First-principles data

calcium aluminum silicide Ca2AlSi3 (space group Imm2, orthorhombic) / r²SCAN / mean atomic volume: 21.0 Å3/atom
Ti5Te4 (space group I4/m) / r2SCAN+rVV10 / net spin moment: 0.00 μB per atom
LaAgOSe (space group P4/nmm, tetragonal) / r²SCAN / density: 7.07 g/cm³ / formation energy with respect to competing phases: -46 meV atom⁻¹ / atomisation energy per atom: 5.26 eV/atom
tantalum vanadium silicide Ta2V3Si (space group P63/mmc, hexagonal) / r2SCAN, harmonic / r2SCAN frequency of the lowest optical mode at Γ (negative values denote imaginary frequencies): 88 cm-1 / highest q = 0 phonon frequency from the analytic part of the r2SCAN dynamical matrix: 439 cm-1 / softest cell-doubling zone-boundary phonon in r2SCAN (imaginary frequencies given as negative): 56 cm-1 / largest imaginary phonon frequency (r2SCAN, given as negative, 0 if none): 0 cm-1 / maximum phonon frequency (r2SCAN): 439 cm-1 / mode-averaged phonon frequency ω_avg from the r2SCAN meta-GGA: 208 cm-1
α-BiB3O6 (space group C2) / HSE06, of the electrons alone, at long wavelengths / Δn: 0.155 / refractive index: 1.755 [measured: refractive index 1.784 (single crystal, at 1064 nm, middle principal value, 298 K)]
iron rhodium boride FeRh6B3 (space group Cm, monoclinic) / r²SCAN / net spin moment: 0.49 μB per atom [measured: FeRh6B3 (alloy, P63mc): saturation moment per atom 0.36 μB (magnetisation measurement)]
lanthanum zinc oxide La2Zn2O5 (space group Pnma, orthorhombic) / HSE06, of the electrons alone, at long wavelengths / Δn: 0.016 / refractive index: 2.023
tin niobium selenide SnNbSe2 (space group P-6m2, hexagonal) / r²SCAN / intermediate-to-maximum principal plasma frequency ratio: 1 / solar absorptivity of a planar surface: 50 % / visible light transmittance of a film 200 nm thick: 0.00 % / plasmonic quality factor −ε1/ε2 at 555 nm: 0.00 / optical reflectance for 555 nm light: 39 % / difference in %R between polarizations (λ = 555 nm): 6 points
Tm-Sc-Bi compound TmSc2Bi (space group P4/mmm, tetragonal) / r²SCAN (remark: 4f moments left out) / largest local moment: 0.83 μB / magnetization: 0.35 T / absolute DOS spin polarization at EF: 30 % / energy of the lowest non-ferromagnetic order relative to the ferromagnetic state: 35 meV per magnetic atom
LaPt2B2C (space group I4/mmm) / r2SCAN+rVV10 / formation energy per atom: -0.72 eV/atom
B2 RhAl (space group Pm-3m) / GGA-PBEsol / electrical resistivity of a square nanowire 8 nm wide at 300 K: 35.2 μΩ-cm
HgTeO3 (space group P-1) / HSE06, on the structure from r2SCANh / high-frequency dielectric constant (HSE06): 4.35
BiIn3Te2 (space group I4/mmm) / the bands' velocities (r2SCAN, with PBEsol's spin-orbit correction) / unscreened plasma frequency (r2SCAN, spin-orbit corrected where applicable): 5.28 eV
HfBi2 (space group Pnnm) / r2SCAN+rVV10 / bulk modulus B: 80 GPa
Ag2ZnSiTe4 (space group I-4, tetragonal) / r²SCAN / modulus of rigidity (G): 17 GPa / Young modulus: 46 GPa
YGeTe4 (space group Cmc21) / r2SCAN+rVV10 / net spin moment: 0.00 μB per atom
yavapaiite-type BaGe(PO4)2 (space group C2/m) / r²SCAN / electron effective mass m*: 0.65 m_e
cotunnite titanium dioxide / r²SCAN / net spin moment: 0.00 μB per atom
Ga2GeSe (space group I-42d, tetragonal) / HSE / computed band gap: 1.27 eV
hafnium silicate (HfSiO4) (space group I41/amd, tetragonal) / HSE / computed lowest direct bandgap: 7.61 eV / computed band-gap energy (incl. SOC): 7.24 eV / density: 6.94 g/cm³ / formation energy with respect to competing phases: -22 meV atom⁻¹ [measured: density 7 g/cm³ (tetragonal, 298 K); HfSiO4 (amorphous): band gap 6.0 eV]
TlTaCl6 (space group C2/c) / r2SCAN+rVV10 / formation energy per atom: -1.59 eV/atom
Pr12Ni6Ge (space group Im-3), (321) surface, no spin / r²SCAN (remark: perhaps lowered by a distortion) / specific surface energy: 0.91 J/m2
orthorhombic lanthanum yttrium oxide (space group Pnma, orthorhombic) / HSE / computed band gap: 6.31 eV
Fe-Ni compound Fe2Ni3 (space group C2/m, monoclinic) / r2SCAN, quasi-harmonic to first order / mean linear thermal expansion coefficient at 300 K from r2SCAN: 11.84 ppm/°C / r2SCAN average linear TEC in the range 300–1000 K: 12.6 ppm/°C / average Grüneisen parameter at 300 K (r2SCAN): 1.96 / constant-volume thermal pressure coefficient at 300 K from the r2SCAN functional: 6.86 MPa/K
2H-copper scandium oxide (space group P63/mmc, hexagonal) / PBEsol, with the gap widened to HSE06's / ion-clamped dielectric constant (Eg increased to the HSE06 value): 5.0 / static dielectric constant ε0 with a scissor correction to the HSE06 gap: 13.1
scheelite-type strontium molybdate, start: r²SCAN / GW (G0W0@r2SCAN) / computed band gap: 6.23 eV
Fe-Ni compound Fe7Ni5 (space group Cmmm, orthorhombic) / r2SCAN+DMFT at 600 K with a fixed double counting / relative change in ρ at one-tenth of the assumed scattering rate: 5 % / DMFT power factor in the paramagnetic state at 600 K: 0.1 μW/(cm K²) / paramagnetic DMFT electronic thermal conductivity at 600 K: 17.6 W m⁻¹ K⁻¹
Zr3O3N2 (space group Cmcm, orthorhombic) / r2SCAN+rVV10 / computed Kane energy at the minimum direct band gap: 0.56 eV
orthorhombic tellurium hexafluoride (210) surface / r2SCAN+rVV10 / specific surface energy: 0.11 J/m2
zirconium vanadium fluoride ZrVF6 (space group Fm-3m, cubic) / Meep, on r2SCAN with the gap of HSE06 / wire-grid polarisation extinction ratio for 365 nm light: 9.4 dB / wire-grid transmission for the passed polarisation at 365 nm: 70 %
V-Rh-Cu compound V6RhCu (space group Pm-3, cubic), (321) slab / r²SCAN / specific surface energy: 3.03 J/m2
AgHgS (space group C2/m) / r²SCAN / LTC in the direction of easiest heat flow at 300 K from the phonon Boltzmann equation at the r2SCAN level: 1.24 W m⁻¹ K⁻¹